Computed values

## Ga3PAsSb (Pmn21, #31), substitutional tin impurity at the gallium site (next to 1 As, 2 P and 1 Sb), 1 in 12
DFT-HSE06 results
calculated widest gap near the Fermi level: 0.372 eV
calculated gap between filled and empty levels: 0.000 eV

## LaCO (C2/m, #12), substitutional phosphorus impurity at the carbon site, 1 in 8
DFT-PBEsol results
net spin moment of the cell: 0.956 μB
largest spin moment on one atom: 0.168 μB

## Zr3Pt4Si4 (C2/m), Bi substituting for Si (next to 6 Pt and 3 Zr), 1 in 12
WC results
density of states within about 0.4 eV of the Fermi level: 0.397 states/eV per atom

## AgPdAu2Sn16 (P2, #3)
DFT (LDA) results
remark: doubtful: it includes the strain energy of another functional's geometry
energy of mixing from PdAuSn8 and AgAuSn8 in the P2/c structure: -1.196 meV/atom

## CoPtNi2Si5(11-20) surface (P3m1, #156), 7.5 Å film
DFT-HSE06 results
calculated band gap: 0.00 eV

## ScZrIrAg (F-43m, #216)
DFT-r2SCAN results
volume: 18.4 Å³/atom

## Nb3MoCN2 (Immm, #71)
DFT-PBEsol results
bulk modulus: 303 GPa

## Sc2MnTeO8 (Cmmm, #65), neutral manganese antisite on the scandium site, 24-atom cell
PBEsol+DMFT results
largest lasting moment of a d shell in the paramagnet: 3.842 μB
largest instantaneous moment of a d shell: 3.943 μB

## kesterite copper zinc germanium sulfide, substitutional manganese impurity at the zinc site, 1 in 5
DFT-r2SCAN results
calculated widest gap near the Fermi level: 0.994 eV
calculated gap between filled and empty levels: 0.994 eV
measured: undoped Cu2ZnGeS4 (I-4): band gap = 2.11 eV (10 K, optical transmission)

## VNbO4(001) surface (I41/a, #88), 10.1 Å film
HISS results
calculated band gap: 3.33 eV

## Ta3W2Mo3(010) surface (Immm, #71), 9.0 Å film
DFT-PBEsol results
surface energy: 3.15 J/m2

## WCo2Ni(100) surface (I4/mmm, #139), 5.4 Å film
r2SCAN+rVV10 results
calculated band gap: 0.00 eV